AgAuICl (Cm) was studied in WC, where its cell volume per atom equals 32.9 A^3/atom. Within hybrid DFT (HSE06), Cu₄Si (I4/m) (+1.5% strain applied along the [001] axis) is found to have a near-Fermi-level density of states (DOS, window half-width ≈ 0.2 eV) of 0.189 states/eV per atom, a strain energy of 1.017 meV atom⁻¹ and a uniaxial tensile stress (negative in compression) of 1.851 GPa. ThSi2-type yttrium disilicide (I4₁/amd) was studied in PET-OMat-S (machine-learned potential), where its cell volume per atom equals 19.3 A^3/atom. Measurements on YSi2 (P6/mmm) find a volume of 17.71 Å³/atom (diffraction). Within optB86b-vdW, lutetium tantalate (P2/c) (+2.4% strain applied along the [010] axis) is found to have a calculated minimum direct energy gap of 4.497 eV. Within BEEF-vdW, Ca₂AuO₂Br (R3̄m) is found to have a calculated bandgap of 3.16 eV. Y₄NiCu₃ (P4/mmm) was studied in DFT (LDA), where its cell volume per atom equals 18.6 A^3/atom. Within DFT (PBEsol), CaInMnF₆ (P312) (remark: doubtful) is found to have a theoretical density of 3.595 g/cm^3, a nearest-neighbor distance averaged over all atoms of 2.063 Å, a c-axis length of 5.387 Å and a mean Mn-site bond distance (CN = 6) of 1.954 Å. Nb₃Mo₂ (I4/mmm) was studied in r2SCAN+D3(BJ), where its near-Fermi-level density of states (DOS, window half-width ≈ 0.2 eV) equals 0.736 states/eV per atom. Within DFT (PBEsol), Heusler TiCo2Al (Fm-3m) (-1% uniaxial strain along [110]) is found to have a cell volume per atom of 11.9 A^3/atom. Within DFT (PBEsol), CaNi₂Si (Pmmn) is found to have a wavenumber of the lowest-lying optical phonon at the Brillouin zone centre (negative if imaginary) of 99.88 cm⁻¹. Mg3Cu4Al (P4/mmm) was studied in BLYP, where its near-Fermi-level density of states (DOS, window half-width ≈ 0.2 eV) equals 0.269 states/eV per atom. Hf₂TiRh (P4/mmm) was studied in r2SCAN-L, where its near-Fermi-level density of states (DOS, window half-width ≈ 0.2 eV) equals 1.223 states/eV per atom. Within OFR2, Sn2PtS6 (P-31m) is found to have an electron effective mass of 0.71 m_0. AlB₃Sb₄ (R3m) was studied in DFT (LDA), where its near-Fermi-level density of states (DOS, window half-width ≈ 0.2 eV) equals 0.147 states/eV per atom. Within DFT (r2SCAN), NaSr₂AcTe₂Se₂ (P2/m) (+3% strain applied along the [010] axis) is found to have a calculated minimum direct energy gap of 1.694 eV. Within DFT (PBEsol), Ta₂CoAl₃ (R3̄m) (+1% strain applied along the [112̄0] axis) (remark: without LO-TO splitting) is found to have a highest Γ-point phonon frequency of 544 cm⁻¹. MgLiCuSnS₄ (I4̄) (biaxially strained by +2% in the (001) plane) was studied in RS-DDH+SOC, where its calculated bandgap equals 2.41 eV. Within WC, AgIr₇ (P4/mmm) (biaxially strained by -1.5% in the (110) plane) is found to have a near-Fermi-level density of states (DOS, window half-width ≈ 0.2 eV) of 0.860 states/eV per atom. Within DFT (r2SCAN), Ba₂Al₃Ag (R3̄m) is found to have a theoretical density of 4.976 g/cm^3, a nearest-neighbor distance averaged over all atoms of 3.160 Å, a lattice constant a of 5.945 Å, a c-axis length of 15.16 Å and a mean Al-site bond distance (CN = 6) of 3.000 Å. Ti₃NbCN₃ (P4/mmm) (cell parameters taken from Ti₃HfCN₃) was studied in optB88-vdW, where its near-Fermi-level density of states (DOS, window half-width ≈ 0.2 eV) equals 0.426 states/eV per atom. Within PET-OMat-S (machine-learned potential), Ag₂InSnSb₂ (R3m) (-1.5% strain applied along the [0001] axis) is found to have a wavenumber of the lowest-lying optical phonon at the Brillouin zone centre (negative if imaginary) of 26.07 cm⁻¹. Within DFT (r2SCAN), IrCu₂Al₃ (P3̄m1) is found to have a cell volume per atom of 13.1 A^3/atom. Within DFT (r2SCAN), Sr₂CdPbS₄ (P2/m) is found to have a wavenumber of the lowest-lying optical phonon at the Brillouin zone centre (negative if imaginary) of 45.57 cm⁻¹, a relative permittivity ε_r (electronic contribution, averaged over directions) of 6.080 and a n_∞ (orientational average) of 2.466. LaBrI₂ (Cmcm) (biaxially strained by -3% in the (010) plane) was studied in r2SCAN+D3(BJ), where its strain energy equals 15.31 meV atom⁻¹ and its mean biaxial stress (tension positive) equals -2.296 GPa.